First-principles data

| Compound | Space group | Theory | Theoretical band gap [eV] | experimental value |
|---|---|---|---|---|
| orthorhombic CuTe2 | Imm2 | DFT-PBEsol | 0.00 | CuTe2 (Pa-3): band gap 0 eV (a metal, no gap) |